Computed values

Formula & Space group & Theory & Remark & Bulk modulus K [GPa] & measured \\
\hline
YFe2GeP & I4mm & DFT (PBEsol) & - & 158 & - \\
BeZnS2 & Pmc21 & DFT (PBEsol) & - & 87 & - \\
AgLa$_{2}$OP$_{2}$ & C2/m & DFT (PBEsol) & - & 88 & - \\
LaYZn2In2 & P-3m1 & PET-MAD-S 1.6 (machine-learned potential) & - & 65 & - \\
TiTaWRu & P4mm & PET-MAD-S 1.6 (machine-learned potential) & - & 190 & - \\
LaMgSn & I4/mmm & DFT (PBEsol) & - & 55 & - \\
C$_{3}$NY$_{8}$ & R$\bar{3}$m & DFT (PBEsol) & - & 69 & - \\
Ni$_{5}$Pd$_{7}$ & C2/m & MEAM (force field) & - & 188 & - \\
AuRh$_{2}$Y$_{4}$ & R$\bar{3}$m & PET-MAD-S 1.6 (machine-learned potential) & - & 76 & - \\
Al$_{2}$BaGe$_{2}$La & P$\bar{3}$m1 & DFT (PBEsol) & - & 61 & - \\
Br$_{3}$KTl$_{2}$ & Immm & DFT (PBEsol) & - & 19 & - \\
Al$_{3}$GaInSb$_{5}$ & Imm2 & PET-OMat-S (machine-learned potential) & - & 44 & - \\
O$_{6}$SnSr$_{2}$Zr & P2$_{1}$/c & DFT (PBEsol) & - & 158 & - \\
WSO2 & P4/mmm & PET-OMAD-S (machine-learned potential) & - & 177 & - \\
MoNi$_{5}$ & P$\bar{6}$2m & EAM (force field) & - & 151 & - \\
K2MgSnS4 & I-42m & DFT (PBEsol) & - & 27 & - \\
S$_{2}$Sc$_{2}$Se & Immm & DFT (PBEsol) & - & 59 & - \\
Fe3Pt2Ni5 & P2/m & MACE-MPA-0 (machine-learned potential) & - & 196 & - \\
Bi$_{2}$LuO$_{8}$Y & C2 & SevenNet-0 (machine-learned potential) & - & 113 & - \\
GaIn$_{2}$Zr$_{3}$ & P4/mmm & r2SCAN meta-GGA & - & 104 & - \\
Ru$_{3}$Ti$_{2}$Zr & P4/mmm & DFT (PBEsol) & - & 220 & - \\
In$_{4}$P$_{3}$Sb & P$\bar{4}$3m & DFT (PBEsol) & - & 58 & - \\
Au$_{2}$Ta$_{3}$ & I4/mmm & PET-MAD-S 1.6 (machine-learned potential) & - & 181 & - \\
CaGaIr$_{2}$Y & Imm2 & PET-OMAD-S (machine-learned potential) & - & 112 & - \\
V4Mn3Mo & Im-3m & PET-OMat-S (machine-learned potential) & - & 216 & - \\
Au$_{2}$Mg$_{3}$Pt & P4/mmm & DFT (PBEsol) & - & 104 & - \\
As$_{3}$CuSn$_{2}$ & Cc & MACE-MPA-0 (machine-learned potential) & - & 51 & - \\
HgO$_{3}$Si & R$\bar{3}$c & DFT (PBEsol) & - & 237 & - \\
GaNbO4 & P2/c & DFT (PBEsol) & - & 204 & - \\
La$_{4}$PPdSSe & P2/m & DFT (PBEsol) & - & 77 & - \\
Zr3Co3Zn2Hg & Amm2 & r2SCAN meta-GGA & doubtful & 130 & - \\
rock-salt LaTe & Fm-3m & r2SCAN meta-GGA & - & 58 & bulk modulus = 60.6 GPa \\